hexagonal YH3 (P-3c1): calculated and measured properties

Band gap: calculated: GW (G₀W₀@HSE06) 1.18 eV; hybrid DFT (HSE06) 0.37 eV; DFT (r2SCAN) 0.07 eV | experiment: 2.8 eV (optical gap)
Volume: calculated: DFT (r2SCAN) 9.56 Å³/atom | experiment: 9.57 Å³/atom (diffraction)
Formation energy: calculated: DFT (r2SCAN) -0.713 eV/atom | experiment: -265.7 kJ/mol, or -0.6884 eV/atom (formation enthalpy, hexagonal, 298 K)
Density: calculated: DFT (r2SCAN) 3.99 g/cm³ | experiment: 3.946 g/cm³ (hexagonal)
Bulk modulus: calculated: DFT (r2SCAN) 82 GPa | experiment: 77.5 GPa; 71.9 GPa (hexagonal (hcp metal sublattice), pressure derivative 5.0, equation of state fit)